DFT (r2SCAN) predicts that La3Pt4 (R-3, No. 148) has an E_f of -1.23 eV per atom.
r²SCANh gives LiRhSSe (P3m1, No. 156) a computed band gap of 1.62 eV.
r²SCAN, for the best-conducting or the mean polarisation predicts that Ca3Cd2 (P4/mbm, No. 127) has an E_pl of the lowest plasmon mode (best-conducting or average polarization) of 8.65 eV.
evGW0 predicts that BaCFNaO3 (P-6m2, No. 187) has a computed band gap of 7.01 eV.
DFT (r2SCAN) predicts that CsCl-type LuZn has a density of 9.63 g/cc, an energy above the lowest-energy combination of other phases of -66 meV per atom, a cohesion energy of 3.28 eV per atom and an electronic DOS g(E_F) of 0.63 per eV per atom.
DFT (r2SCAN) gives Sb3SiZr5 (P6_3/mcm, No. 193) a density of 7.47 g/cc, an energy above the lowest-energy combination of other phases of -19 meV per atom, a cohesion energy of 5.42 eV per atom and an electronic DOS g(E_F) of 0.42 per eV per atom.
r²SCAN+rVV10 gives Cs2As4O7 (Imm2) a cell volume per atom of 22.0 Å3/atom.
DFT (r2SCAN) gives Cl6HfIn2 (Fm-3m, No. 225) (temperature: 600, doping: 21) a conductivity mass for n-type doping of 10²¹ cm⁻³ at 600 K of 2.38 m0, a Fermi surface complexity factor at an electron concentration of 10²¹ cm⁻³ and 600 K of 2.7, an n-type PF_max (best axis, 600 K, τ = 10 fs) of 45.4 μW/(cm K²), a hole conductivity effective mass at p = 10²¹ cm⁻³ and 600 K of 1.16 m0, a N_v*K* at 600 K for a hole density of 10²¹ cm⁻³ of 2.0 and a best-axis power factor S²σ at optimal hole doping at 600 K for a relaxation time of 10 fs of 29.7 μW/(cm K²).
DFT (r2SCAN) gives Co2NpPa (P222_1, No. 17) a transport spin polarization (negative if minority spins dominate) of 0.0 %, a minimum directional plasma frequency of 0.91 eV, a ħω_p (largest principal component) of 1.56 eV, a ρλ figure of merit of 30.5 10⁻¹⁶ Ω m², a minimum ρλ over the transport axes of 22.5 10⁻¹⁶ Ω m² and a ρ_0λ along the worst transport axis of 53.1 10⁻¹⁶ Ω m².
DFT (r2SCAN) gives RhSc6Te2 (P-62m, No. 189) a cell volume per atom of 22.1 Å3/atom. Experimentally, it has a volume of 22.00 Å³/atom (diffraction).
DFT (r2SCAN) predicts that In7Sr (P4/mmm, No. 123) has a magnetic moment per atom of 0.00 μ_B/atom.
r²SCAN, of the electrons alone, at long wavelengths gives Rb2TlLuF6 (Fm-3m) an index of refraction (n) of 1.515 and a double refraction of 0.000.